crystal & symmetry & case & functional & remark & result & experimental value \\
\hline
AlNiRuTi & F$\bar{4}$3m, cubic & - & optB88-vdW & - & energy of formation -0.68 eV per atom & - \\
hexagonal ILiO$_3$ & - & under 2.5 GPa pressure & PBEsol & - & lowest optical phonon at the zone centre (negative if imaginary) 133.9 cm⁻¹; mean lattice thermal conductivity at 300 K 3.495 W/(m K); lattice thermal conductivity across the c axis at 300 K 3.273 W/(m K); lattice thermal conductivity along the c axis at 300 K 3.941 W/(m K); mean lattice thermal conductivity at 300 K with a single isotope of each element 3.501 W/(m K) & ILiO3 (P63) at ambient pressure: thermal conductivity = 0.65 W/(m K) (along c, 298 K), thermal conductivity = 1.27 W/(m K) (in the basal plane, 300 K) \\
LaOS & Cmce, orthorhombic & - & r2SCAN & without LO-TO splitting & top optical phonon 503 cm⁻¹ & highest zone-centre phonon = 498 cm⁻¹ (powder, Raman) \\
AlBaNbO$_6$Sr & F$\bar{4}$3m, cubic & - & OFR2 & - & volume 12.1 Å³ per atom & - \\
HfIn$_9$Zr$_2$ & Fmmm, orthorhombic & - & PBEsol & - & density of states within about 0.4 eV of the Fermi level 0.378 states/eV per atom; shear modulus (Hill average) 55.39 GPa; Young's modulus (Hill average) 137.5 GPa; highest zone-centre vibration of the computed cell 196.0 cm⁻¹; energy of mixing from ZrIn3 and HfIn3 in the I4/mmm structure -0.382 meV/atom; Poisson's ratio (Hill average) 0.241 & - \\
F$_6$MgSn & Fm$\bar{3}$m, cubic & - & LDA & - & lowest optical phonon at the zone centre (negative if imaginary) -61.54 cm⁻¹ & - \\
In$_3$IrRhTi$_3$ & P$\bar{6}$, hexagonal & - & BEEF-vdW & - & energy of formation -0.45 eV per atom & - \\
L12 Ir$_3$V & - & - & MACE-MPA-0 (machine-learned potential) & - & energy of formation -0.47 eV per atom & - \\